Simulation summary

Ho₄C₂As (Cmcm); DFT (r2SCAN); incompressibility 102 GPa
CaCuV2O7 (P21/c); r²SCAN+U; mean atomic volume 13 Å3/atom [experimental value: CaCuV2O7 (P2/c): volume 13.67 Å³/atom (diffraction)]
hexagonal nickel(II) telluride; r²SCAN+rVV10; shear modulus 36 GPa; Young's modulus 98 GPa
ScAs₅O₁₄ (Pnma); DFT (r2SCAN); mean atomic volume 14 Å3/atom